When the (0001) surface of ScZrS3 (space group P3m1) is calculated with r2SCAN, the γ_surf is 0.0 J/m^2.
When Y6Th2N7 (space group Fm-3m, no. 225) is calculated with r2SCAN+rVV10, the E_form is -1.8 eV atom⁻¹.
We ran our DFT code (r2SCAN) on magnesium-doped CuGaO2 with a dopant concentration of 10^16 cm⁻³, grown at 800 °C with anion and copper shares of 0.25 and 0.5 respectively and found that its log10 of the free hole concentration p in cm⁻³ is 18.70 and its log10 of the number of compensating elementary charges per cm³ is 12.77.
We ran our DFT code (PBEsol) on MoSe2: monolayer MoSe2 with 1 F, 1 Mo and 1 O added, and 1 Se removed, structure bda636 and found that its E − E_start is 0.77 eV.
When a crystal of WS2 with tantalum doping of 10^20.5 per cm³, thermally annealed at 425 °C following 950 °C growth at anion share 0.7 under hydrogen at 10^−3.5 bar is calculated with VASP (PBEsol) (remark: hydrogen from H2 or its compound with the anion, whichever gives it the lower chemical potential), the log10 of the free hole concentration p in cm⁻³ is 20.50 and the thermodynamic supersaturation is -0.288 eV.
We ran HSE06 on ZnSb2O6 (space group P42/mnm) and found that its calculated E_gap is 2.8 eV. In the lab, it shows an optical gap of 3.38 eV (the weak onset of a forbidden direct transition, at an unstated temperature, from a Tauc plot, on a single crystal).
When SmThAl6 (space group P-6m2) is calculated with r2SCAN (remark: 4f moments left out), the net magnetic moment μ is 0.0 Bohr magnetons per atom.
We ran r2SCAN+D4 on CuBr-IV (space group P4/nmm, no. 129) and found that its E_form is -0.3 eV atom⁻¹. In the lab, CuBr (sphalerite, F-43m) shows a formation enthalpy of -104.6 kJ/mol.
When CsIr2Si2(001) surface (space group I4/mmm, no. 139) is calculated with PBE, the vacuum work function is 1.2 eV.
We ran HSE06 on ZnGaON (space group P3m1, no. 156) and found that its calculated E_g (direct) is 2.64 eV, its density is 5.90 g/cm^3 and its ΔE vs. competing phases is -5 meV/atom.
When Li3OI (space group P63/mmc, no. 194) is calculated with r2SCAN+rVV10, the density is 3.09 g/cm^3, the ΔE vs. competing phases is 89 meV/atom and the cohesive energy of the solid is 3.49 eV atom⁻¹.
We ran r2SCAN+rVV10 on ullmannite NiSbS and found that its density is 6.84 g/cm^3, its cohesive energy of the solid is 3.97 eV atom⁻¹ and its density of states at the Fermi level is 0.40 per eV per atom. Measurements on NiSbS (P213) find a density of 6.65 g/cm³ (ullmannite).
When Cs4Mo3O10(OH)2 (space group P1, no. 1) is calculated with r2SCAN, the self-trapping energy of the electron polaron is 1.71 eV, the self-trapped electron level depth is 3.78 eV and the depth of the self-trapped electron level on Mo is 3.78 eV.
We ran HSE06 on KSiBO4 (space group P63) and found that its calculated E_gap is 7.3 eV.
We ran r2SCAN+rVV10 on Li2Ce4N4S3 (space group R-3m) and found that its density is 5.47 g/cm^3, its ΔE vs. competing phases is 2 meV/atom and its cohesive energy of the solid is 5.66 eV atom⁻¹.
When the (001) surface of BaMgSi (space group P4/nmm) is calculated with PBE, the vacuum work function is 1.7 eV.
We ran r2SCAN on Li2MgPb(331) surface (space group Fm-3m, no. 225) and found that its vacuum work function is 3.5 eV.
We ran PBE on K3Ba5Au10Sn2 (space group R-3m, no. 166) (non-spin-polarized) and found that its density is 7.18 g/cm^3, its cohesive energy of the solid is 3.06 eV atom⁻¹ and its density of states at the Fermi level is 0.51 per eV per atom.
We ran r2SCAN, against HSE06's band edges on a hydrogen interstitial defect (H_i) in Cu3PO4 (space group C2/c, no. 15) and found that its donor ionization energy ΔE_D from the conduction band edge is 1.90 eV, its H_i acceptor level above the VBM is 1.75 eV and its ionisation energy of the defect's deepest level with respect to the closer band edge is 0.58 eV.
We ran r2SCAN on half-Heusler YPtSb(111) surface (remark: may be polar) and found that its γ_surf is 1.5 J/m^2.
When −0.8%-strained GaIn[Ir(CN)6]2 is calculated with r2SCAN-D4, the volumetric elastic modulus is 38.2 GPa, the −ΔE_ads(H2O) is 36.3 kJ mol⁻¹ and the largest included sphere diameter is 3.77 Å.
We ran r2SCAN+D4 on 1T-ZrTe2 and found that its E_exfol is 15.9 meV/Å^2.
We ran HSE06, with the vacuum from r2SCAN+rVV10 on ThTeO4(010) surface (space group Pca21, no. 29) and found that its IP_HSE06 is 5.56 eV and its HSE06 electron affinity is 1.48 eV.
We ran r2SCAN+D4 on HfS2 (space group P63mc, no. 186) and found that its calculated E_g (direct) is 2.25 eV.
We ran r2SCAN on La2LuScO6(11-2) surface (space group C2/m, no. 12) and found that its ionisation energy is 5.7 eV.
We ran r2SCAN on BeCo2O4 (space group Fd-3m, no. 227) and found that its net magnetic moment μ is 0.0 Bohr magnetons per atom.
When the S-bridged Si dimer terminated by H (left) and CCH (right) at a strain of +1% is calculated with PBE, the strain and steric energy is 0.27 eV per dimer and the ionization energy (IE) is 4.38 eV.
When LiAlS2 (space group P3m1, no. 156) is calculated with r2SCAN+rVV10, the density is 2.09 g/cm^3, the ΔE vs. competing phases is 186 meV/atom and the cohesive energy of the solid is 4.16 eV atom⁻¹.
We ran r2SCAN on HoTcSi (space group Pnma, no. 62) and found that its density is 9.00 g/cm^3 and its density of states at the Fermi level is 0.424 per eV per atom.
We ran r2SCAN+rVV10 on the (110) surface of Ra3BiN (space group Pm-3m) (another cut) and found that its γ_surf is 0.8 J/m^2.
When Hg2GeO4 (space group C2/c, no. 15) is calculated with r2SCAN, the net magnetic moment μ is 0.0 Bohr magnetons per atom.
When A-type Pr2O3 is calculated with r2SCAN, the density is 6.85 g/cm^3. Measurements on Pr2O3 (P-3m1) find a density of 6.88 g/cm³ (trigonal).